{"formula": "ordered Ga0.2Al0.8Sb", "sg": "#119", "xc": "SCAN0", "calculated minimum direct band gap [eV]": 2.112, "expt.": "Ga0.2Al0.8Sb (alloy, F-43m): band gap 1.49 eV (300 K, cast ingot, p-type 8.6e17 to 2.8e18 cm-3, optical)"}
{"formula": "indium(II) telluride (InTe)", "sg": "#166", "xc": "HSE06+D3(BJ)", "calculated minimum direct band gap [eV]": 0.938, "expt.": "InTe (I4/mcm): band gap 0.22 eV (polycrystal, optical absorption)"}
{"formula": "ordered SrSe0.25S0.5Te0.25", "sg": "#47", "case": "same cell size and shape as Ba4SeS2Te", "xc": "DD-r2SCANH", "calculated minimum direct band gap [eV]": 4.013}
{"formula": "RhNaTe2", "sg": "#166", "xc": "HISS", "calculated minimum direct band gap [eV]": 1.695, "hole eff. mass (directional harmonic avg.) [mₑ]": 0.435, "G_Hill [GPa]": 24.95, "Young's modulus (Voigt–Reuss–Hill average) [GPa]": 63.79, "C11 [GPa]": 117.5, "C12 [GPa]": 36.70}
{"formula": "CdBe4S4Se", "sg": "R3m", "xc": "HSE", "calculated minimum direct band gap [eV]": 1.796}
{"formula": "Al4CN2O", "sg": "#121", "xc": "HSE", "calculated minimum direct band gap [eV]": 3.580}
{"formula": "anatase-type zirconium(IV) oxide", "xc": "CAM-B3LYP", "calculated minimum direct band gap [eV]": 9.032, "expt.": "ZrO2 (monoclinic, P21/c): smallest direct gap 5.3 eV (electron energy loss spectroscopy)"}
{"formula": "orthorhombic potassium metaniobate", "case": "(010) biaxial strain, ε = +0.8%", "xc": "r2SCAN+D3(BJ)-ATM", "calculated minimum direct band gap [eV]": 3.317}